r²SCAN predicts that a cubic ScGa(110) slab (Pm$\bar{3}$m) (9.5 Å film) has a work function Φ of 3.79 eV. rVV10 gives a neutral Va_Cl center (site 1 of 2) in ordered RuCl₁.₅Br₁.₅ (Amm2) (32-atom cell, from the pure elements) a formation energy E$_{f}$ of 2.61 eV. rSCAN gives the $\mathrm{C_{P}}$ defect (next to 4 Ga) in orthorhombic Ga$_{5}$AlP$_{6}$ (C222) (1 in 12) (remark: doubtful: it includes the strain energy of another functional's geometry) a substitutional energy of 3.14 eV. r²SCAN predicts that monoclinic Ti$_{5}$VN$_{6}$ (C2/m) has a shortest interatomic distance d$_{min}$ of 2.066 Å. SevenNet-0 (machine-learned potential) gives Ta2GaAl (Pmmm) (remark: doubtful: it relaxed to a cell whose proportions differ from the given one's by over 8%) a formation enthalpy of -0.25 eV per atom. GGA-PBEsol gives the (010) surface of Sn2Si3CGe4 (Imm2) (4.0 Å film) (remark: doubtful: it includes the strain energy of another functional's geometry) a γ$_{surf}$ of 0.76 J/m2. PBEsol+D3 predicts that the (11-20) surface of Ga2NAs (R3m) (7.3 Å film) has an electron affinity χ of 4.40 eV. GGA-PBEsol predicts that a L11 PtPd(11$\bar{2}$0) slab (6.9 Å film) has a DOS near E$_{F}$ (about ±0.2 eV) of 1.820 states/eV per atom. SevenNet-0+D3(BJ) (machine-learned potential) gives HfSiO4 (I41/amd) a V/N of 10.8 Å^3/atom. Measurements on HfSiO4 (I41/amd) find a volume of 10.73 Å³/atom (diffraction). GGA-PBEsol gives cubic ordered GaAs$_{0.25}$P$_{0.75}$ (P$\bar{4}$3m) a polycrystalline transverse sound velocity of 3.362 km/s and a θ$_{D}$ from the mean sound velocity of 404.4 K. GGA-PBEsol gives the (110) surface of MoCoSi (F-43m) (7.8 Å film) an ionization energy of 4.83 eV. LDA gives a sheet of ZrTe2 (P-3m1) (1 layer) a work function Φ of 5.10 eV. GGA-PBEsol predicts that an orthorhombic ordered Zr$_{0.5}$Ti$_{0.5}$Si(100) slab (Pmn2$_{1}$) (7.4 Å film) has a DOS near E$_{F}$ (about ±0.2 eV) of 0.592 states/eV per atom. GGA-PBEsol predicts that the $\mathrm{Mg_{Mn}}$ defect in monoclinic CuMnO$_{2}$ (1 in 9) (remark: not the ground state) has a DOS near E$_{F}$ (about ±0.4 eV) of 0.291 states/eV per atom, a spin polarisation in the vicinity of the Fermi level of 54.76 %, a total spin magnetic moment of the cell of 30.99 μB and a highest spin moment of any atom of 3.186 μB. GGA-PBE predicts that a trigonal Sn$_{2}$GePb(11$\bar{2}$0) slab (P3m1) (6.9 Å film) has an avg. NN distance r$_{NN}$ of 2.910 Å, a film thickness measured between the outermost atomic centers of 5.059 Å and a shortest interatomic distance d$_{min}$ of 2.774 Å. GGA-PBE predicts that a rhombohedral TaAl(10$\bar{1}$0) slab (R$\bar{3}$m) (4.2 Å film) has a DOS near E$_{F}$ (about ±0.2 eV) of 0.767 states/eV per atom. LDA predicts that the (110) surface of orthorhombic tridymite (SiO2) (C2221) (4.4 Å film) has an electron affinity χ of 3.12 eV. Measurements on SiO2 (amorphous) find an electron affinity of 0.9 eV (298 K). GGA-PBEsol gives cubic Te$_{3}$Se$_{5}$ (Pm$\bar{3}$m) a DOS near E$_{F}$ (about ±0.4 eV) of 0.545 states/eV per atom and a highest Γ-point phonon frequency of the simulation cell of 185.7 cm^-1. GGA-PBEsol predicts that an orthorhombic CoFe(010) slab (Cmmm) (12.0 Å film) has a DOS near E$_{F}$ (about ±0.2 eV) of 0.946 states/eV per atom, a spin polarisation in the vicinity of the Fermi level of -63.30 % and a highest spin moment of any atom of 2.789 μB. GGA-PBE gives the (110) surface of CuAlTe2 (I-42d) (10.8 Å film) an electron affinity χ of 4.07 eV. PET-OMat-S (machine-learned potential) gives a hexagonal ZrMoN$_{2}$(11$\bar{2}$0) slab (P$\bar{6}$m2) (7.5 Å film) a γ$_{surf}$ of 1.15 J/m2. PBE+D3(BJ) gives a 2D sheet of rhombohedral BiSbSe$_{2}$Te (R3m) (3 layers) a theoretical bandgap of 0.49 eV. In the lab, bulk BiSbSe2Te (tetradymite solid solution, R-3m) shows a band gap of 0.3 eV (77 K, scanning tunneling spectroscopy). GGA-PBE gives N substituting for O in rutile HfO2 (P42/mnm) (1 in 16) (remark: doubtful: it includes the strain energy of another functional's geometry) a substitutional energy of 5.39 eV. TPSS predicts that the $\mathrm{Bi_{Ti}}$ defect in titanium nitride (1 in 16) has a DOS near E$_{F}$ (about ±0.4 eV) of 0.375 states/eV per atom.